formula	space group	case	method	remark	result	measured
strontium manganese iron oxide Sr₂MnFeO₆	P4/mmm, #123	+1.5% shear strain between [110] and [001]	r2SCAN+rVV10	-	electronic density of states near the Fermi level (within about 0.2 eV) 0.090 states/eV per atom; spin polarization near the Fermi level 64.32 %; largest on-site spin moment 3.278 μ_B	-
Si4Ge3C	P-43m	-	DFT (PBEsol)	doubtful	electronic density of states near the Fermi level (within about 0.2 eV) 0.060 states/eV per atom	-
lead strontium ruthenium oxide PbSrRu₂O₆	Fm3̄m, #225	-	DFT (PBE)	doubtful: the run may have ended in a false, metastable or unconverged electronic or spin state	electronic density of states near the Fermi level (within about 0.2 eV) 1.071 states/eV per atom; largest on-site spin moment 0.000 μ_B	-
ZrTi2N3	P-3m1	+3% biaxial strain in the (0001) plane	SCAN	-	electronic density of states near the Fermi level (within about 0.2 eV) 0.368 states/eV per atom	-
fcc Ir	Fm-3m	-	DFT (PBE)	-	electronic density of states near the Fermi level (within about 0.2 eV) 0.973 states/eV per atom; avg. Fermi velocity v_F 7.545 10⁵ m/s; Hill shear modulus 222.2 GPa; polycrystalline Young's modulus (Hill) 549.8 GPa; c11 586.0 GPa; c12 229.7 GPa	shear modulus 209 GPa (polycrystal, 298 K), Young's modulus 538 GPa (293 K), C11 600 GPa (single crystal, 294 K), C12 242 GPa (single crystal, 300 K)
PtHfSe₂Te₂	P2/m, #10	-	DFT (PBE)	-	electronic density of states near the Fermi level (within about 0.2 eV) 0.210 states/eV per atom	-
Co₄Al₃Fe intermetallic	P4/mmm, #123	+3% biaxial strain in the (100) plane	rev-vdW-DF2	doubtful	electronic density of states near the Fermi level (within about 0.2 eV) 0.355 states/eV per atom; spin polarization near the Fermi level 36.49 %	-
Ru2Co2PtAl5	P4mm	-2.4% uniaxial strain along [001]	DFT (PBE)	-	electronic density of states near the Fermi level (within about 0.2 eV) 0.449 states/eV per atom; spin polarization near the Fermi level 2.44 %; largest on-site spin moment 0.370 μ_B; energy relative to the unstrained structure 6.331 meV per atom; uniaxial stress (+ tensile, − compressive) -6.383 GPa	-
W₂NiCuAl₄ intermetallic	P4/mmm, #123	+1.6% biaxial strain in the (001) plane	TPSS	-	electronic density of states near the Fermi level (within about 0.2 eV) 0.672 states/eV per atom	-
kotulskite (palladium monotelluride)	-	-	DFT (LDA)	-	electronic density of states near the Fermi level (within about 0.2 eV) 0.491 states/eV per atom; avg. Fermi velocity v_F 5.877 10⁵ m/s	-
ZnCoAsBr	R3m, #160	+2.4% biaxial strain in the (0001) plane	DFT (PBEsol)	-	electronic density of states near the Fermi level (within about 0.2 eV) 0.421 states/eV per atom; avg. Fermi velocity v_F 3.864 10⁵ m/s; energy relative to the unstrained structure 5.064 meV per atom; mean biaxial stress (tension positive) 1.747 GPa	-
potassium nickel selenide KNi₂Se₂	I4/mmm, #139	+2.4% biaxial strain in the (001) plane, other dimensions held	DFT (PBEsol)	-	electronic density of states near the Fermi level (within about 0.2 eV) 1.105 states/eV per atom; energy relative to the unstrained structure 7.363 meV per atom; mean biaxial stress (tension positive) 2.401 GPa	-
AlBNSb	Pmm2, #25	at 4.5 GPa	PBE+D3(BJ)	doubtful: the cells may differ in a second way, such as a distortion that only some of them made, so their differences needn't come from the stated change	electronic density of states near the Fermi level (within about 0.2 eV) 0.278 states/eV per atom	-
magnesium lead arsenide Mg₂Pb₃As₃	P4mm, #99	-	r2SCAN+rVV10	doubtful	electronic density of states near the Fermi level (within about 0.2 eV) 0.429 states/eV per atom	-
Au₃Cu₃Sn₂ intermetallic	Amm2, #38	+3% uniaxial strain along [100]	DFT (LDA)	-	electronic density of states near the Fermi level (within about 0.2 eV) 0.269 states/eV per atom	-
AgSn₃ intermetallic	Cmmm, #65	on the lattice of AgIn3	DFT (PBEsol)	-	electronic density of states near the Fermi level (within about 0.2 eV) 0.418 states/eV per atom; avg. Fermi velocity v_F 9.048 10⁵ m/s	-
lithium silver arsenide LiAg₂As	Fm3̄m, #225	-	DFT (PBE)	-	electronic density of states near the Fermi level (within about 0.2 eV) 0.139 states/eV per atom	-
ordered Al₀.₅In₀.₅As	P3̄m1, #164	at 3 GPa	optB88-vdW	-	electronic density of states near the Fermi level (within about 0.2 eV) 0.454 states/eV per atom	-
iron (Fe)	Fm3̄m, #225	-	DFT (PBEsol)	-	electronic density of states near the Fermi level (within about 0.2 eV) 1.637 states/eV per atom; avg. Fermi velocity v_F 3.694 10⁵ m/s; Hill shear modulus 192.1 GPa; polycrystalline Young's modulus (Hill) 479.3 GPa; c11 473.9 GPa; c12 238.2 GPa	Fe (Im-3m): shear modulus 81.6 GPa (293 K, soft); Fe (α, bcc, Im-3m): Young's modulus 207 GPa (298 K)
mercury antimonide Hg₃Sb	Pmmm, #47	at 4 GPa	SCAN	-	electronic density of states near the Fermi level (within about 0.2 eV) 0.392 states/eV per atom; avg. Fermi velocity v_F 9.661 10⁵ m/s	-
WIr intermetallic	Pm3̄m, #221	-	DFT (PBEsol)	-	electronic density of states near the Fermi level (within about 0.2 eV) 1.607 states/eV per atom; avg. Fermi velocity v_F 4.428 10⁵ m/s	-
SbVAs2F2	P-6m2	-4.5% biaxial strain in the (0001) plane	vdW-DF-cx	-	electronic density of states near the Fermi level (within about 0.2 eV) 0.438 states/eV per atom	-
iron cobalt nickel boride FeCoNi₂B₂	Fmm2, #42	+1.5% shear strain between [100] and [010]	DFT (PBE)	-	electronic density of states near the Fermi level (within about 0.2 eV) 0.916 states/eV per atom; spin polarization near the Fermi level -38.84 %; largest on-site spin moment 2.058 μ_B; energy relative to the unstrained structure 0.663 meV per atom; shearing stress (τ) 1.612 GPa	-
L12 PtFe₃	Pm3̄m, #221	-	DFT (r2SCAN)	-	electronic density of states near the Fermi level (within about 0.2 eV) 0.960 states/eV per atom; avg. Fermi velocity v_F 3.065 10⁵ m/s; spin polarization near the Fermi level -79.42 %; c11 141.5 GPa; c12 211.9 GPa; c44 -55.79 GPa	-
HfNi2Si2	I4/mmm	+2% biaxial strain in the (001) plane, other dimensions held	DFT (PBEsol)	-	electronic density of states near the Fermi level (within about 0.2 eV) 0.505 states/eV per atom; energy relative to the unstrained structure 12.00 meV per atom; mean biaxial stress (tension positive) 7.142 GPa	-
titanium niobium nitride Ti₂NbN₃	P3̄m1, #164	-	DFT (PBE)	-	electronic density of states near the Fermi level (within about 0.2 eV) 0.452 states/eV per atom	-
platinum palladium nickel silicide PtPdNi₂Si₄	Pm, #6	+1.5% uniaxial strain along [010]	DFT (PBEsol)	-	electronic density of states near the Fermi level (within about 0.2 eV) 0.263 states/eV per atom	-
AuCdSn2	P-3m1	-	DFT (PBEsol)	-	electronic density of states near the Fermi level (within about 0.2 eV) 0.374 states/eV per atom; Hill shear modulus 17.67 GPa; polycrystalline Young's modulus (Hill) 48.50 GPa; c11 85.98 GPa; c12 58.29 GPa; c13 43.53 GPa	-
LaMn₂Li₃ intermetallic	P6/mmm, #191	-	DFT (PBEsol)	not the ground state	electronic density of states near the Fermi level (within about 0.2 eV) 0.929 states/eV per atom; spin polarization near the Fermi level -37.50 %; largest on-site spin moment 3.428 μ_B	-
tungsten rhenium selenide WReSe₄	-	two-dimensional crystal, on the lattice of WReS4	DFT (r2SCAN)	-	electronic density of states near the Fermi level (within about 0.2 eV) 0.421 states/eV per atom	-
Mn2HgTe3	I-4m2	-	DFT (PBEsol)	not the ground state; doubtful	electronic density of states near the Fermi level (within about 0.2 eV) 0.283 states/eV per atom; spin polarization near the Fermi level -30.90 %	-
titanium niobium oxide TiNbO₄	I4̄m2, #119	+1.6% uniaxial strain along [110], other dimensions held	DFT (PBEsol)	-	electronic density of states near the Fermi level (within about 0.2 eV) 0.631 states/eV per atom; spin polarization near the Fermi level 54.40 %; largest on-site spin moment 0.358 μ_B; energy relative to the unstrained structure 2.537 meV per atom; uniaxial stress (+ tensile, − compressive) 4.554 GPa	-